scandium aluminum nitride (ScAlN₂) in P4/mmm, at 4.5 gigapascals by vdW-DF3-opt1 => average volume per atom 9.8 A^3/atom
PtRh intermetallic in R-3m by BLYP => average volume per atom 15.8 A^3/atom
Ta₄GeSi₇ in Pmm2 by BEEF-vdW => average volume per atom 14.9 A^3/atom
K₄H₃F in I4/mmm, at 3 gigapascals by r²SCAN => average volume per atom 18.8 A^3/atom
MgScZr2N in P4/mmm by PBEsol => average volume per atom 17.9 A^3/atom
Ta₂VMnCo₂ intermetallic in C2/m by r²SCAN+rVV10 (remark: doubtful) => average volume per atom 13.3 A^3/atom
Hf2Sn3S4Se6 in P3m1 by HSE06+D3(BJ) => average volume per atom 23.2 A^3/atom
cesium silver chloride (CsAg₂Cl₃) in Immm by GAM => average volume per atom 30.9 A^3/atom
magnesium cadmium zinc oxide (MgCdZn₄O₆) in P3m1 by r²SCAN => average volume per atom 12.5 A^3/atom
CaCuP in P63/mmc by SevenNet-l3i5 (machine-learned potential) => average volume per atom 18.6 A^3/atom
magnesium oxide (MgO) in Pm-3n by PBEsol => average volume per atom 14.5 A^3/atom; vs experiment: MgO (Fm-3m): volume = 9.34 Å³/atom (296 K, diffraction)
zirconium tungsten sulfide (Zr₂WS₆) in C2/m by r²SCAN+rVV10 => average volume per atom 21.0 A^3/atom
magnesium zirconium oxide (Mg₂ZrO₄) in C2/m by PBEsol+U => average volume per atom 13.1 A^3/atom
iridium fluoride (IrF₃) in R-3c by r²SCAN => average volume per atom 12.2 A^3/atom; vs experiment: volume = 12.13 Å³/atom (diffraction)
magnesium yttrium oxide (MgY₃O) in Pm-3m by MACE-MPA-0 (machine-learned potential) => average volume per atom 22.8 A^3/atom
LiO in C2/m by LDA => average volume per atom 8.5 A^3/atom; vs experiment: LiO (P63/mmc): volume = 8.37 Å³/atom (diffraction)
YPtAs in P-6m2 by PBEsol => average volume per atom 19.7 A^3/atom
InGeSb in P2₁3 by PET-OMAD-S (machine-learned potential) => average volume per atom 26.2 A^3/atom
ZrCu₂ intermetallic in Cmcm by MACE-MPA-0 (machine-learned potential) => average volume per atom 15.8 A^3/atom
hafnium zirconium gallium oxide (Hf₂Zr₄Ga₃O₃) in P1 by r²SCAN => average volume per atom 15.7 A^3/atom
Ru₂PtNi intermetallic in Cmmm, under biaxial strain of +2.4% in the (100) plane by PBEsol => average volume per atom 13.5 A^3/atom
Ti₃Rh intermetallic in Fm-3m by LDA (remark: not the ground state) => average volume per atom 14.5 A^3/atom
W₃Mo₅ intermetallic in C2 by PET-OMAD-S (machine-learned potential) => average volume per atom 15.5 A^3/atom
Cs₂H₂FCl₃ in Fmm2, -1.2% axial strain in the [100] direction by PET-OMat-S (machine-learned potential) => average volume per atom 29.3 A^3/atom
HgZn₃STe₃ in P3m1 by MACE-MPA-0 (machine-learned potential) => average volume per atom 29.2 A^3/atom
SrInAlTe₂Se₂ in Pnc2 by PET-MAD-S 1.6 (machine-learned potential) => average volume per atom 32.3 A^3/atom
SnGe₂STe₂ in Cm by r²SCAN => average volume per atom 27.4 A^3/atom
lanthanum chromium oxide (LaCrO₄) in I4₁/a by r²SCAN => average volume per atom 13.4 A^3/atom
SbBP₂ in P3m1 by PET-OMat-S (machine-learned potential) => average volume per atom 19.7 A^3/atom
In₃GaN₃Sb in Cm by SevenNet-0 (machine-learned potential) => average volume per atom 19.6 A^3/atom
Zn₃Se₂Te in Imm2 by LDA => average volume per atom 23.3 A^3/atom
W₅Nb₃ intermetallic in P-4m2 by HSE06 => average volume per atom 16.8 A^3/atom